According to PBE, the (10-10) surface of hcp Pd [P63/mmc] (7.1 Å film) (remark: doubtful: the cells may differ in a second way, such as a distortion that only some of them made, so their differences needn't come from the stated change) has a work function of 5.27 eV. Experimentally, Pd (Fm-3m) has a work function of 5.12 eV (given as minus the chemical potential of the bulk metal). At the r2SCAN+rVV10 level, a two-dimensional structure of HfSnS₂Se₂ [Pm, #6] (2 layers) (remark: doubtful) shows a work function of 6.31 eV. At the r2SCAN level, a (111)-oriented film of YIn₃ (about 11 Å thick, with Pb for the outermost In) shows a work function of 3.69 eV. According to PBEsol, a (112̄0)-oriented surface of ordered W₀.₅Mo₀.₅N [P3m1, #156] (4.4 Å film) has a work function of 3.83 eV. At the RPBE level, a (110)-oriented surface of B2 CoAl [Pm3̄m, #221] (4.0 Å film) shows a work function of 4.62 eV. At the PBEsol level, a (010)-oriented surface of ordered Ta₀.₅Nb₀.₅P [Pmm2, #25] (8.3 Å film) shows a work function of 4.67 eV. At the PBE level, a (100)-oriented surface of ordered Sc₀.₆In₀.₄N [C2/m, #12] (18.7 Å film) shows a work function of 5.05 eV. At the PBEsol level, a (110)-oriented surface of NbAs₂ [I4/mmm, #139] (12.0 Å film) shows a work function of 4.35 eV. At the vdW-DF-C09 level, a (100)-oriented surface of umangite (Cu₃Se₂) (6.2 Å film) shows a work function of 5.48 eV. According to PBE, a (101̄0)-oriented surface of NiAl [R3̄m, #166] (4.7 Å film) has a work function of 4.30 eV. Experiment gives NiAl (CsCl structure (B2), Pm-3m) a work function of 4.81 eV ((110) face, photoemission low-energy cutoff). At the PBE+D3(BJ) level, the (001) surface of rock-salt LaAs [Fm-3m] (9.3 Å film) shows a work function of 3.51 eV. At the PBE level, a (112̄0)-oriented surface of PbSiGe₂ [R3m, #160] (6.3 Å film) shows a work function of 4.64 eV. At the PBE+D3(BJ) level, a sheet of NbWS2Se2 [Cm] (3 layers) (remark: doubtful) shows a work function of 5.38 eV. According to HSE06+D3(BJ)-ATM, a (0001)-oriented film of WSi₂ (about 9 Å thick, with Sn for the outermost Si) (remark: doubtful: this k-mesh is coarse for a metal) has a work function of 3.59 eV. According to PBEsol, the P_S defect (3-fold site) in a sheet of Bi₂S₃ (16.7% P) (remark: doubtful) has a work function of 6.21 eV. At the r2SCAN level, a (112̄0)-oriented surface of C₃Si₅ [R3m, #160] (4.8 Å film) shows a work function of 4.78 eV.